{"formula": "rhombohedral ordered CdBeS₁.₅Se₀.₅", "sg": "R3m", "xc": "GGA-PBEsol", "remark": "without LO-TO splitting", "maximum zone-center phonon frequency (no LO-TO splitting) [cm⁻¹]": 611}
{"formula": "tetragonal Li₂TlPO₄", "sg": "I4̄2m", "xc": "mBJ", "calculated minimum direct band gap [eV]": 4.896}
{"formula": "orthorhombic CsRbAgSb", "sg": "Ama2", "case": "(001)-plane biaxial strain: +1.5%", "xc": "r²SCAN", "lowest zone-centre optic mode frequency (negative when imaginary) [cm⁻¹]": 31.67, "average electronic part of the relative permittivity": 5.995, "long-wavelength refractive index n∞ averaged over polarisation directions": 2.449}
{"formula": "monoclinic Rb₂H₂S", "sg": "C2/c", "xc": "evGW0@r²SCAN", "calculated minimum direct band gap [eV]": 5.859}
{"formula": "wurtzite boron phosphide", "case": "-0.8% strain applied along the [112̄0] axis", "xc": "PET-OMat-S (machine-learned potential)", "remark": "without LO-TO splitting", "maximum zone-center phonon frequency (no LO-TO splitting) [cm⁻¹]": 807, "expt.": "unstrained BP (zinc blende, F-43m): highest zone-centre phonon = 794 cm⁻¹ (300 K, Raman scattering)"}
{"formula": "CaMgBiCl", "sg": "R-3m", "xc": "PBEsol+D3", "lowest zone-centre optic mode frequency (negative when imaginary) [cm⁻¹]": 47.48}
{"formula": "HgSbS3", "sg": "Cmc21", "xc": "rVV10", "DOS near EF (about ±0.2 eV) [states/eV per atom]": 0.468}
{"formula": "tetragonal B₂NP", "sg": "I4̄2d", "case": "+2% strain applied along the [100] axis", "xc": "r²SCAN", "volume [Å3/atom]": 8.7}
{"formula": "tetragonal ordered In₀.₅Ga₀.₅N", "sg": "I4̄2d", "case": "(001)-plane biaxial strain: -1%", "xc": "CHGNet 0.3.0 (machine-learned potential)", "strain energy per atom [meV/atom]": 1.164, "average in-plane stress (tensile positive) [GPa]": -1.276}
{"formula": "rhombohedral InAlS₃", "sg": "R3c", "xc": "GGA-PBEsol", "static εr": 18.1}
{"formula": "cubic Ba₂RuAlO₆", "sg": "Fm3̄m", "case": "applied [110]–[001] shear of +3%", "xc": "HSE", "remark": "not the ground state", "magnetic moment per atom [μ_B/atom]": 0.30}
{"formula": "HfZrCN", "sg": "Pmma", "xc": "GGA-PBEsol", "lowest zone-centre optic mode frequency (negative when imaginary) [cm⁻¹]": 146.4, "electron-phonon interaction constant lambda": 0.725, "mean free path of electrons at 300 K [nm]": 4.613}